DFT results

Calculations on monoclinic ZrSnS$_{4}$ (zirconium tin sulfide) (#10) (+1% [001] uniaxial strain) with PET-OMAD-S+D3(BJ) (machine-learned potential) yield an average volume per atom of 21.0 Å³ per atom.

Calculations on rock-salt LaS (Fm-3m) (at 1 GPa) with rSCAN yield an average volume per atom of 25.2 Å³ per atom. In experiments on LaS (Fm-3m) at ambient pressure, the volume is 25.08 Å³/atom (diffraction).

With MACE-MPA-0 (machine-learned potential), we obtain for tetragonal Ir-Ni-Cu compound Ir$_{2}$NiCu (#139) a lowest zone-centre optic mode frequency (negative when imaginary) of 105.7 1/cm.

With PBEsol, we obtain for monoclinic PtNiGeSi (#6) (at 5 GPa) a calculated band-gap energy of 0.00 eV.

With PET-OMAD-S (machine-learned potential), we obtain for trigonal GaAl$_{2}$As$_{2}$Bi (#156) a modulus of rigidity (Hill average) of 26.19 GPa, a modulus of elasticity (Hill average) of 67.63 GPa, a c$_{11}$ of 89.25 GPa, a c$_{12}$ of 36.90 GPa, a c$_{13}$ of 31.18 GPa and a c$_{33}$ of 110.3 GPa.

Calculations on rhombohedral CaY$_{2}$CrO$_{6}$ (calcium yttrium chromium oxide) (#148) with PBEsol yield an average volume per atom of 12.4 Å³ per atom.

Calculations on L12 Fe$_{3}$Pt (#221) (-2.4% isotropic strain within the (001) plane) with PBE yield a total magnetic moment per atom of 2.05 μB per atom. Experiment gives unstrained Fe3Pt (Cu3Au (L1_2) type, ordered, Pm-3m) a saturation moment per atom of 2.2 μB (extrapolated to 0 K, magnetization).

With PET-OMat-S (machine-learned potential), we obtain for trigonal rubidium hexafluorohafnate (#164) an average volume per atom of 18.4 Å³ per atom. As measured, Rb2HfF6 (P-3m1) has a volume of 17.43 Å³/atom (diffraction).